Within EAM (force field), Ti4CuNi (P4/mmm) (at 2 GPa) (remark: doubtful: it relaxed to a cell whose proportions differ from the given one's by over 8%) is found to have a mean atomic volume of 15.3 Å3/atom.

Within PET-OMat-S (machine-learned potential), CrRh5 (P4/mmm) (-1.2% uniaxial strain along [100]) is found to have a mean atomic volume of 13.6 Å3/atom.

Hf4Pt4Zn3Cd (P-1) was studied in MACE-MPA-0 (machine-learned potential), where its mean atomic volume equals 17.6 Å3/atom.

Cu4PtAl5 (P4/mmm) was studied in EAM (force field), where its mean atomic volume equals 14.8 Å3/atom.

Li3CuF6 (R3) was studied in GGA-PBEsol, where its mean atomic volume equals 9.6 Å3/atom.

Within GGA-PBEsol, UCuGa (P63/mmc) is found to have a mean atomic volume of 16.7 Å3/atom.

Experimentally, unstrained ZnTe (P63mc) has a volume of 27.59 Å³/atom (diffraction). Within DFT-LDA, wurtzite ZnTe (P63mc) (+1% uniaxial strain along [11-20]) is found to have a mean atomic volume of 28.0 Å3/atom.

Within GGA-PBEsol, Pb2GeMgTe4 (Cmmm) is found to have a mean atomic volume of 29.9 Å3/atom.

Pb5STe4 (R-3m) (+1.5% biaxial strain in the (11-20) plane) was studied in GFN1-xTB (tight binding), where its mean atomic volume equals 29.1 Å3/atom.

BeCdZnSe3 (Imm2) (-1.2% uniaxial strain along [010]) was studied in HSE, where its mean atomic volume equals 22.6 Å3/atom.

Within r²SCAN, TaMo3Pt2Co2 (Fmm2) is found to have a mean atomic volume of 14.3 Å3/atom.

NdPd2Sn2 (I4/mmm) was studied in r²SCAN (remark: doubtful: the cell isn't fully relaxed), where its mean atomic volume equals 22.9 Å3/atom.

As measured, RbAuCl4 (C2/c) has a volume of 29.33 Å³/atom (diffraction). Within GGA-PBEsol, RbAuCl4 (P21/c) is found to have a mean atomic volume of 30.0 Å3/atom.

Ti4CoPd (P4/mmm) was studied in r²SCAN, where its mean atomic volume equals 15.2 Å3/atom.

Within EAM (force field), Ta3W3Mo2 (Immm) (-2.4% uniaxial strain along [001]) is found to have a mean atomic volume of 16.4 Å3/atom.

Within GGA-PBEsol, TiCoGe (P-62m) (+1.6% uniaxial strain along [0001]) is found to have a mean atomic volume of 13.3 Å3/atom.

Ga3NSb2 (P3m1) was studied in r²SCAN, where its mean atomic volume equals 22.9 Å3/atom.

Experimentally, BaIrF6 (R-3) has a volume of 14.38 Å³/atom (293 K, diffraction). Within GGA-PBEsol, BaIrF6 (R-3m) is found to have a mean atomic volume of 14.5 Å3/atom.

Fe3Ni7 (C2/m) (+4.5% biaxial strain in the (001) plane) was studied in GGA-PBEsol, where its mean atomic volume equals 11.2 Å3/atom.

Within GGA-PBEsol, In2ZnSiO4 (C2/m) is found to have a mean atomic volume of 12.0 Å3/atom.

Within r²SCAN, Ba2BiNbO6 (I4/m) is found to have a mean atomic volume of 15.8 Å3/atom.

YNi3Si2 (P6/mmm) was studied in r²SCAN, where its mean atomic volume equals 13.7 Å3/atom.

In2Al2P3Sb (Cm) was studied in r²SCAN, where its mean atomic volume equals 24.9 Å3/atom.

Within CHGNet 0.3.0 (machine-learned potential), Fe2CoMn3 (P2/m) (-0.5% biaxial strain in the (010) plane) is found to have a mean atomic volume of 10.5 Å3/atom.

Within GGA-PBEsol, Cu4Cd2Ge2SeSTe6 (Cm) (-1.5% biaxial strain in the (001) plane) is found to have a mean atomic volume of 25.6 Å3/atom.

BaAsP2 (P-1) was studied in r²SCAN, where its mean atomic volume equals 26.0 Å3/atom.

Re3S3Se2Te (Cm) was studied in r²SCAN+D3(BJ), where its mean atomic volume equals 19.9 Å3/atom.

When C18H4Cl4N4S4 (P-1) at ambient pressure is measured, the volume is 13.47 Å³/atom (93 K, diffraction). C18H4Cl4N4S4 (P-1) (at 2 GPa) was studied in r²SCAN+D3(BJ), where its mean atomic volume equals 12.2 Å3/atom.

Within r²SCAN, PbSi5 (Fmm2) (at 1 GPa) is found to have a mean atomic volume of 23.8 Å3/atom.

La2VNiO6 (R-3) was studied in GGA-PBEsol (remark: not the ground state), where its mean atomic volume equals 11.5 Å3/atom.

NbRu5PtAl5 (I-4m2) was studied in r²SCAN, where its mean atomic volume equals 13.8 Å3/atom.

Ag3In2Sn2 (I4mm) (+1% biaxial strain in the (001) plane) was studied in PET-OMat-S (machine-learned potential), where its mean atomic volume equals 23.2 Å3/atom.